[PBEsol] vacancy-compensated Ga-doped Pca2₁ Hf0.5Zr0.5O2, Ga on 6.25% of cation sites and vacancies on 1.56% of O sites, (001) thin film under -2% biaxial strain, one quasirandom Hf15Zr15Ga2O63 supercell (remark: not checked against measurements): a lattice parameter = 5.131 Å, b-axis lattice constant = 4.923 Å, c lattice parameter = 5.120 Å
[r2SCAN] B27 TiSi: unit-cell parameter a = 6.5063 Å, cell length b = 3.6314 Å, unit-cell parameter c = 4.9895 Å; vs lab value: a = 6.55, b = 3.64, c = 4.99 Å (published cell of synthetic TiSi, on the paper's own axes)
[r²SCAN+rVV10] 8-formula-unit BaTiO3 perovskite supercell with 2 Hf substituted for Ti, one fully relaxed SQS supercell, Cm symmetry, apc ≤ bpc ≤ cpc (remark: not checked against measurements): unit cell parameter a = 4.028 Å, b-axis length = 4.028 Å, unit cell parameter c = 4.105 Å, formula-unit volume = 66.59 Å3, average cation–anion–cation bond angle between linked octahedra = 173.1 °, largest deviation of α, β or γ from 90° = 0.2 °
[PBEsol] zinc blende AlN with Mg on 16.7% of the cation sites and Ti on 16.7% of the cation sites, stress-free, one quasi-random Al32Mg8Ti8N48 cell (remark: not checked against measurements): a lattice parameter = 4.461 Å
[r2SCAN] polar orthorhombic (Pca21) HfO2 with Ca on 6.25% of the cation sites and compensating vacancies on 3.12% of the O sites, (001) film at +2% biaxial strain, one quasi-random Hf30Ca2O62 cell (remark: not checked against measurements): a lattice parameter = 5.362 Å, b-axis lattice constant = 5.135 Å, c lattice parameter = 5.044 Å
[PBEsol] zinc blende ZnO with Mg on 25% of the cation sites, stress-free, one quasi-random Zn36Mg12O48 cell (remark: not checked against measurements): a lattice parameter = 4.551 Å
[r2SCAN] polar orthorhombic (Pca21) ZrO2 with Y on 12.5% of the cation sites and compensating vacancies on 3.12% of the O sites, (111) film at +2% biaxial strain, one quasi-random Zr28Y4O62 cell (remark: not checked against measurements; the polar phase is strongly distorted; a more distorted form of the stress-free polar phase is lower): a lattice parameter = 5.334 Å, b-axis lattice constant = 5.160 Å, c lattice parameter = 5.195 Å
[r²SCAN+rVV10] wurtzite AlN with 16.7% Mg and 16.7% Zr on the cation sublattice, (0001) thin film under +3% biaxial strain, one quasirandom Al32Mg8Zr8N48 supercell (remark: not checked against measurements): a lattice parameter = 3.340 Å, c lattice parameter = 4.858 Å
[r²SCAN+rVV10] RP-type layered perovskite Sr2TiO4, pseudomorphic (001) layer, in-plane strain εxx = εyy = -1%, I4/mmm, indexed on the ideal RP cell with b ≥ a (remark: not checked against measurements): unit cell parameter a = 3.837 Å, b-axis length = 3.837 Å, unit cell parameter c = 12.640 Å, formula-unit volume = 93.05 Å3, average cation–anion–cation bond angle between linked octahedra = 180.0 °
[HSE06] wurtzite AlN with 25% Ca and 25% Ge on the cation sublattice, stress-free, Al24Ca12Ge12N48 SQS supercell, one configuration (remark: not checked against measurements): a lattice parameter = 3.282 Å, c lattice parameter = 5.185 Å
[r²SCAN+rVV10] perovskite BaTiO3 with 2 Al substituting for Ti and 1 O vacancy per 8 formula units, most stable configuration found, fully relaxed, P4mm symmetry, pseudocubic a ≤ b ≤ c (remark: not checked against measurements): unit cell parameter a = 3.925 Å, b-axis length = 3.925 Å, unit cell parameter c = 4.089 Å, formula-unit volume = 63.01 Å3, average cation–anion–cation bond angle between linked octahedra = 173.0 °
[r2SCAN] wurtzite AlN with 8.33% Mg and 8.33% Sn on the cation sublattice, stress-free, Al40Mg4Sn4N48 SQS supercell, one configuration (remark: not checked against measurements): a lattice parameter = 3.161 Å, c lattice parameter = 5.053 Å
[LDA] ZnO in the wurtzite structure with 4.17% of its O atoms removed without charge compensation, Zn48O46 supercell, zero stress (remark: not checked against measurements): a lattice parameter = 3.167 Å, c lattice parameter = 5.107 Å
[PBEsol] vacancy-compensated Y-doped Pca2₁ HfO2, Y on 6.25% of cation sites and vacancies on 1.56% of O sites, (111) thin film under -2% biaxial strain, one quasirandom Hf30Y2O63 supercell (remark: not checked against measurements): a lattice parameter = 5.191 Å, b-axis lattice constant = 4.999 Å, c lattice parameter = 5.050 Å
[r²SCAN+rVV10] Y-substituted GaN in the layered hexagonal phase, kept flat, with Y at 33.3% cation-site occupancy, in-plane cell vectors of the wurtzite phase's (0001) plane scaled by +3% biaxial strain, one special quasi-random Ga32Y16N48 cell (remark: not checked against measurements): a lattice parameter = 3.499 Å, c lattice parameter = 4.880 Å
[r2SCAN] polar orthorhombic (Pca21) ZrO2, (101) film at -3% biaxial strain (remark: not checked against measurements): a lattice parameter = 5.286 Å, b-axis lattice constant = 4.920 Å, c lattice parameter = 5.093 Å